Simulation summary

| crystal | space group | method | V/N [Å3/atom] | experiment |
|---|---|---|---|---|
| ZnWN2 | P63mc, No. 186 | r2SCAN | 10.6 | - |
| CaW2O6 | P1, No. 1 | r2SCAN+U | 12.6 | - |
| La3Si6N11 | P4bm, No. 100 | r2SCAN | 12.6 | volume = 12.59 Å³/atom (293 K, diffraction) |
| SnMoF5 | C2/c, No. 15 | r2SCAN+U | 15.2 | - |
| Zn3BeS4 | P-43m, No. 215 | r2SCAN | 18.2 | - |
| TlDyTe2 | R-3m, No. 166 | r2SCAN+rVV10 | 33.9 | - |
| CaInMo2O8 | I-4, No. 82 | r2SCAN+U | 12.1 | - |
| cadmium pyrotantalate (Cd2Ta2O7) | Fd-3m, No. 227 | r2SCAN | 12.8 | volume = 12.71 Å³/atom (diffraction) |
| fluorite-type strontium chloride | Fm-3m, No. 225 | r2SCAN+rVV10 | 28.0 | volume = 28.30 Å³/atom (diffraction) |
| SrDy2S4 | Pnma, No. 62 | r2SCAN | 24.5 | - |
| NaZn(CO3)(OH) | Pc | r2SCAN | 10.5 | - |
| Yb4As2O | I4/mmm, No. 139 | r2SCAN | 21.9 | - |
| antarcticite (CaCl2·6H2O) | - | r2SCAN+rVV10 | 9.6 | volume = 10.12 Å³/atom (diffraction) |
| tellurium dioxide (TeO2) | P-1, No. 2 | r2SCAN+rVV10 | 15.1 | TeO2 (P41212): volume = 14.70 Å³/atom (diffraction) |
| lacunar spinel GaMo4Se8 | - | r2SCAN | 20.7 | volume = 20.20 Å³/atom (65 K, diffraction) |
| tetragonal TmAgTe2 | - | r2SCAN+rVV10 | 28.3 | - |
| Ba2YInS5 | Cmc21, No. 36 | r2SCAN+rVV10 | 26.5 | - |
| BaIn2(P2O7)2 | C2/c | r2SCAN | 13.4 | - |
| SrGd2Al2O7 | I4/mmm | r2SCAN | 11.3 | - |
| K2Al2O3F2 | C2/m | r2SCAN | 15.5 | - |
| W3Te4Se2 | P3m1, No. 156 | r2SCAN+rVV10 | 24.6 | - |
| ZrS2 | P63mc | r2SCAN+rVV10 | 23.1 | - |
| lead sesquioxide (Pb2O3) | Pnma, No. 62 | r2SCAN | 15.0 | Pb2O3 (P21/c): volume = 15.28 Å³/atom (diffraction) |
| TaVO4 | I41md | r2SCAN+U | 11.1 | - |
| BaAg4Te3 | P4/mmm, No. 123 | r2SCAN+rVV10 | 27.1 | - |
| Ba2GeTe2Se2 | P21/m, No. 11 | r2SCAN+rVV10 | 33.8 | volume = 33.13 Å³/atom (diffraction) |
| Ba3AlAs3 | Cmce, No. 64 | r2SCAN+rVV10 | 32.4 | volume = 32.33 Å³/atom (200 K, diffraction) |
| Bi4MgTe7 | P-3m1 | r2SCAN+rVV10 | 33.6 | - |
| Rb2PtAs2 | Cmcm, No. 63 | r2SCAN+rVV10 | 29.9 | - |
| KLaPdO3 | C2/m, No. 12 | r2SCAN | 16.0 | volume = 15.97 Å³/atom (294 K, diffraction) |
| Mg2SnO4 | P4122 | r2SCAN | 11.5 | - |
| AgGa5S8 | P-42m, No. 111 | r2SCAN | 21.8 | - |